Simulation summary

- Hf2Sb2N (P-3m1): r2SCAN meta-GGA volume 21 Å³/atom
- KGaSb4Si2Se12 (P-42c): r2SCAN+rVV10 density 4.56 g/cm³, cohesive energy 3.33 eV/atom
- BaPdSnS4 (I4/mcm): r2SCAN meta-GGA volume 28 Å³/atom
- Ta2WC3 (P-3m1): r2SCAN meta-GGA computed band gap 0.0 eV
- NaO2 (Cmcm): r2SCAN meta-GGA volume 12 Å³/atom; vs measured: NaO2 (Pnnm): volume = 13.53 Å³/atom (diffraction)
- Sc2GeSe (Cmcm): r2SCAN meta-GGA density 5.08 g/cm³, energy above competing phases 45 meV/atom, cohesive energy 5.00 eV/atom, states at Fermi level 0.40 per eV per atom
- Sc23TaSe24S24 (P1): HSE06 hybrid DFT computed band gap 0.0 eV
- In2AlN3 (Cmc21), Cu_{i}: r2SCAN meta-GGA (remark: may include the filling of a band) binding energy of one added Cu atom -3.56 eV
- Os3Ir2ZnSi4 (R-3m): r2SCAN meta-GGA net magnetic moment 0.0 μB/atom
- SrTiN2 (P4/nmm): revTPSS computed least direct gap 0.86 eV; vs measured: band gap = 1.63 eV (polycrystal, optical absorption edge)
- LuHfTaO6 (Pc), (010)-oriented surface: HSE06, as a correction to r2SCAN electron affinity by HSE06 3.68 eV, ionisation energy by HSE06 8.70 eV
- K4OS (Pnna): HSE06 hybrid DFT net magnetic moment 0.0 μB/atom
- Sr2ScV2O9 (P21/m): r2SCAN+U formation energy -2.9 eV/atom
- Ba6Ti4Nb4O19 (Amm2): r2SCAN meta-GGA computed band gap 0.0 eV
- CdInF3 (Pnma): HSE06 hybrid DFT computed band gap 3.5 eV
- PbZn31Te32 (Pm): the study of doping limits (r2SCAN+rVV10, against HSE06's band edges) p-type doping limit above the valence-band top -0.46 eV, n-type doping limit below the conduction-band bottom 1.20 eV